{"formula": "cubic CdS", "sg": "F-43m", "xc": "PBE0", "calculated band-gap energy [eV]": 2.74, "measured": "band gap = 2.4 eV (zincblende, 300 K, direct)"}
{"formula": "Hg1 Sr1", "sg": "Pm-3m", "xc": "PET-OMAD-S (machine-learned potential)", "G_Hill [GPa]": 18.40, "VRH Young's modulus [GPa]": 46.19, "stiffness matrix element C11 [GPa]": 57.34, "stiffness matrix element C12 [GPa]": 19.40, "stiffness matrix element C13 [GPa]": 17.58, "stiffness matrix element C33 [GPa]": 59.28}
{"formula": "C1 Y2", "sg": "R-3m", "case": "uniaxial strain ε = -3% along [0001]", "xc": "PBEsol", "average lateral strain [%]": 0.383}
{"formula": "Br1 K1 O3", "sg": "R3m", "xc": "r2SCAN", "calculated band-gap energy [eV]": 4.06}
{"formula": "fluorite-type LaH2", "sg": "Fm-3m", "case": "+1% biaxial strain in the (001) plane", "xc": "r2SCAN", "atomic volume [Å3/atom]": 15.3, "measured": "unstrained LaH2 (Fm-3m): volume = 15.00 Å³/atom (diffraction)"}
{"formula": "Al1 Cu2 Ga1 Se4", "sg": "I-4", "xc": "LDA", "remark": "doubtful: it includes the strain energy of another functional's geometry", "E_mix (ref. CuGaSe₂ and CuAlSe₂, both I-42d) [meV per atom]": 1.718}
{"formula": "CuPt-ordered InAlP₂", "xc": "TPSS", "calculated band-gap energy [eV]": 1.43, "measured": "In0.5Al0.5P (zincblende random alloy, F-43m): smallest direct gap = 2.6 eV (film, low-temperature optical absorption)"}
{"formula": "Cu2PdH2", "sg": "I4/mmm", "xc": "PBEsol", "ρ [g/cm³]": 9.082, "mean distance to the closest neighbouring atom [Å]": 1.775, "cell parameter a [Å]": 2.835, "c-axis lattice parameter [Å]": 10.72, "mean distance d_avg of the 5 nearest atoms from the Cu site [Å]": 1.964}
{"formula": "zinc-blende AlAs", "sg": "F-43m", "case": "+4.5% uniaxial strain along [001]", "xc": "PBE", "min. optical phonon freq. at Γ (imag. as negative) [1/cm]": 337.4}
{"formula": "CaCd2As2", "sg": "P-3m1", "xc": "PBEsol", "atomic volume [Å3/atom]": 23.5, "measured": "volume = 23.99 Å³/atom (diffraction)"}
{"formula": "Cd1 S2 Sn1", "sg": "R3m", "xc": "PBEsol", "harmonic mean of the directional hole effective masses [m_e]": 0.583}
{"formula": "Al1 N4 Sc3", "sg": "P3m1", "case": "at the lattice parameters of Ga₃AlN₄", "xc": "GLLB-SC", "calculated band-gap energy [eV]": 5.15}
{"formula": "Cu3Au-type HfIr₃", "case": "biaxially strained by +2.4% in the (001) plane", "xc": "PET-OMAD-S (machine-learned potential)", "min. optical phonon freq. at Γ (imag. as negative) [1/cm]": 118.8}
{"formula": "rock-salt SrS", "sg": "Fm-3m", "case": "at 2 GPa", "xc": "PBEsol", "G_Hill [GPa]": 37.01, "VRH Young's modulus [GPa]": 92.56, "stiffness matrix element C11 [GPa]": 144.6, "stiffness matrix element C12 [GPa]": 20.39, "stiffness matrix element C44 [GPa]": 25.82}
{"formula": "AgMo3", "sg": "P4/mmm", "xc": "PBEsol", "formation energy [eV per atom]": 0.42}
{"formula": "C1 Hf1 Mo1 Nb1", "sg": "P-6m2", "xc": "PBEsol", "density of states within about 0.2 eV of the Fermi energy [states/eV per atom]": 0.783}
{"formula": "Au1 Be1", "sg": "Pm-3m", "xc": "PBE", "calculated band-gap energy [eV]": 0.00, "measured": "Au1 Be1 (P213): band gap = 0 eV (a metal, no gap)"}
{"formula": "gamma-TiAl", "case": "at 8 GPa", "xc": "PET-OMAD-S (machine-learned potential)", "bulk modulus K [GPa]": 136, "measured": "TiAl (γ, P4/mmm) at ambient pressure: bulk modulus = 111 GPa"}
{"formula": "TiMo", "sg": "Pm-3m", "xc": "PBE", "formation energy [eV per atom]": -0.02}
{"formula": "WC-type TaAs", "xc": "r2SCAN", "remark": "doubtful", "300 K lattice-scattering resistivity in the basal plane [uOhm cm]": 36.78, "phonon-limited resistivity along the c axis at room temperature [uOhm cm]": 13.92, "electron-phonon interaction constant lambda": 0.069, "electronic mean free path at room temperature [nm]": 27.73, "measured": "TaAs (I41md): resistivity = 35 μΩ cm (single crystal, 300 K)"}
{"formula": "Hf3TiC4", "sg": "Pm-3m", "xc": "r2SCAN", "remark": "doubtful: it includes the strain energy of another functional's geometry", "E_mix (ref. TiC and HfC, both Fm-3m) [meV per atom]": 43.58}
{"formula": "Pd3 Sc1", "sg": "Pm-3m", "case": "at the lattice parameters of YPd₃", "xc": "PET-OMAD-S (machine-learned potential)", "bulk modulus K [GPa]": 107}
{"formula": "D022 VAl₃", "xc": "PET-OMAD-S (machine-learned potential)", "stiffness matrix element C44 [GPa]": 90.75, "polycrystalline Poisson's ratio ν (Hill average)": 0.187, "vL (polycrystal) [km/s]": 7.881, "vt (polycrystal) [km/s]": 4.892, "ΘD (elastic) [K]": 660.1}
{"formula": "c-BAs", "xc": "PET-OMat-S (machine-learned potential)", "atomic volume [Å3/atom]": 14.0, "measured": "volume = 13.63 Å³/atom (diffraction)"}